Simulation summary

| formula | symmetry | case | lab value | functional | remark | result |
|---|---|---|---|---|---|---|
| Ag5 Sc4 Zr1 | P4/mmm | - | - | vdW-DF3-opt1 | - | ΔEf -0.26 eV/atom |
| Ni1 Ru1 Si3 Ti1 | Pm | - | - | HSE06 | - | atomic volume 12.9 A^3/atom |
| Hf2 S5 Se1 Sn1 | P3m1 | - | - | r²SCAN+D3(BJ) | - | ΔEf -1.40 eV/atom |
| Al4N2PSb | Amm2 | - | - | WC | - | electronic density of states near the Fermi level (within about 0.2 eV) 0.275 states/eV per atom |
| ordered NiGe1.5Si0.5 | Aem2 | at 3 GPa | - | LDA | - | electronic density of states near the Fermi level (within about 0.4 eV) 0.345 states/eV per atom |
| Al3 Cu1 P2 S2 | P-4m2 | - | - | r²SCAN | - | θD^el 479.0 K |
| GaNbO4 | Pnc2 | - | GaNbO4 (C2): volume = 12.59 Å³/atom (diffraction) | PET-OMat-S (machine-learned potential) | - | atomic volume 11.2 A^3/atom |
| Al1 As1 Bi3 Ga3 | Pmm2 | - | - | PBEsol | without LO-TO splitting | ω_max(Γ) 309 cm⁻¹ |